DFT results

AlNi in Pmmn was studied in DFT-PBEsol, where its ρ(300 K) equals 7.8 μΩ·cm. When AlNi (Pm-3m) is measured, the resistivity is 9.3 μΩ cm (300 K).
post-perovskite MgSiO₃ (+2% uniaxial strain parallel to [010]) was studied in DFT-r2SCAN, where its minimum optical phonon frequency ω_min at the Γ point (imaginary modes negative) equals 188.0 cm⁻¹, its mean phonon thermal conductivity κph at a temperature of 300 K equals 14.39 W/(m·K) and its mean κ_lat of the monoisotopic crystal at T = 300 K equals 14.58 W/(m·K). As measured, unstrained MgSiO3 (enstatite, Pbca) has a thermal conductivity of 4.34 W/(m K) (293 K).
CuNaC₂ in P4/mmm (+2% (110) biaxial strain) was studied in DFT-PBEsol (remark: doubtful), where its direction-averaged optical dielectric constant equals 4.660 and its isotropically averaged refractive index n(λ → ∞) equals 2.159.
Lu3GeS2 in P-3m1 (on the lattice of Sc3GeS2) was studied in DFT-PBEsol, where its computed VBM–CBM gap equals 0.00 eV.
Ti₃Ge in Pm3̄n (with the lattice vectors of Ti₃Sn) was studied in revTPSS, where its magnetic moment equals 0.22 μB/atom.
Within PET-OMat-S (machine-learned potential), BiPdCe in P6₃/mmc (with the lattice vectors of CePdSb) is found to have a minimum optical phonon frequency ω_min at the Γ point (imaginary modes negative) of -49.19 cm⁻¹.
Within DFT-r2SCAN, Sc2TaNbSe8 in C2 is found to have a density of 5.939 g/cm³, an average distance from each atom to its closest neighbor of 2.550 Å, an a-axis length of 7.927 Å, a lattice constant b of 13.82 Å, a c-axis lattice parameter of 6.340 Å and a β (conventional cell) of 126.7 degrees.
Within DFT-HSE06, Ca₂SeF₂ in I4/mmm is found to have a computed VBM–CBM gap of 3.68 eV.
Within PET-OMat-S (machine-learned potential), Nb4MoSi in Cmmm is found to have a polycrystalline transverse sound velocity of 2.579 km/s and a Debye temperature ΘD from the average sound velocity of 336.5 K.
Within DFT-PBEsol, ordered ZnSe₀.₁₂₅Te₀.₈₇₅ in P3m1 is found to have a minimum optical phonon frequency ω_min at the Γ point (imaginary modes negative) of 20.60 cm⁻¹.
Within DFT-HSE06, A15 IrV₃ is found to have an atomic volume of 13.3 Å³/atom. As measured, it has a volume of 13.70 Å³/atom (diffraction).
Within revTPSS, PdCu in P6̄m2 is found to have a computed VBM–CBM gap of 0.00 eV. When PdCu (Pm-3m) is measured, the band gap is 0 eV (metallic, no gap).
Within DFT-HSE06, Zn₄Hg₂TeSSe₄ in C2 (+2.4% shear, axes [100] and [010]) is found to have a computed VBM–CBM gap of 1.26 eV.
Within DFT-r2SCAN, In₇PAs₆ in R3m (at 8 GPa) is found to have a minimum optical phonon frequency ω_min at the Γ point (imaginary modes negative) of 23.98 cm⁻¹.
Within DFT-PBEsol, ordered Ca₂Mg₀.₅Zn₀.₅O₃ in C2/m is found to have a bulk modulus B of 129 GPa.
SnPt2Se6 in P-3m1 (at 8 GPa) was studied in HSE06+D3(BJ), where its computed VBM–CBM gap equals 0.00 eV.
Cd₂ZnBeS₄ in P4̄2m was studied in DFT-PBEsol, where its ΔEf equals -0.76 eV atom⁻¹.
ordered In₀.₇₅Al₀.₂₅Sb₀.₂₅P₀.₇₅ in Pmm2 was studied in DFT-HSE06 (remark: without LO-TO splitting), where its highest optical phonon frequency at Γ equals 395 cm⁻¹.
Within TM, Cs3TlF4 in R3m (+1% biaxial strain in the (0001) plane) is found to have an atomic volume of 25.6 Å³/atom.
Within MACE-MPA-0 (machine-learned potential), Ag2Zn in I4/mmm is found to have a minimum optical phonon frequency ω_min at the Γ point (imaginary modes negative) of 89.15 cm⁻¹.
Pd₃ZrSc₂ in P4/mmm was studied in DFT-r2SCAN, where its bulk resistivity × MFP, c direction equals 10.63 10⁻¹⁶ Ω m².
Within DFT-r2SCAN, PbPt₂Sc in Fm3̄m is found to have a density of 14.23 g/cm³, an average distance from each atom to its closest neighbor of 2.898 Å, an a-axis length of 6.692 Å and a mean distance between the platinum site and the 8 closest atoms of 2.898 Å.
Within rev-vdW-DF2, ScAgSn in F-43m is found to have an atomic volume of 22.6 Å³/atom. Experimentally, ScAgSn (P-62m) has a volume of 20.94 Å³/atom (293 K, diffraction).
GeBiF₅ in C2/c (with the lattice vectors of SnBiF₅) was studied in LC-ωPBE, where its computed VBM–CBM gap equals 9.03 eV.
CuCsClI in Cmcm was studied in DFT-r2SCAN, where its ω_max(Γ) of the simulation cell equals 232.5 cm⁻¹.
K6OTe2 in P-3m1 was studied in DFT-PBEsol, where its static relative permittivity equals 9.6.
Within DFT-HSE06, LaYCu2Ga6 in Amm2 is found to have a bulk modulus B of 85 GPa.
Within DFT-r2SCAN, InCu₂Mg₃ in P4/mmm (with the lattice vectors of Mg₃Pd₂In) is found to have a ρ(300 K) of 6.5 μΩ·cm.
Within DFT-PBEsol, PdPtSr₄ in C2/m (with the lattice vectors of Ba₄PtPd) is found to have a density of electronic states g(E) within roughly 0.2 eV on either side of the Fermi level of 0.416 states/eV per atom.
A-type Y₂O₃ in P3̄m1 was studied in DFT (LDA), where its atomic volume equals 12.9 Å³/atom. In experiments on Y2O3 (Ia-3), the volume is 14.87 Å³/atom (diffraction).
Within r²SCAN+rVV10, HfZrSe2Te2 in P3m1 is found to have an atomic volume of 28.2 Å³/atom.
BeCaSrP₂ in Cmc2₁ was studied in PET-MAD-S 1.6 (machine-learned potential), where its GH equals 36.19 GPa, its Young's modulus (Voigt–Reuss–Hill average) equals 89.62 GPa, its polycrystalline Poisson's ratio ν (Hill average) equals 0.238, its longitudinal sound velocity vl (polycrystalline) equals 5.901 km/s, its polycrystalline transverse sound velocity equals 3.459 km/s and its Debye temperature ΘD from the average sound velocity equals 408.6 K.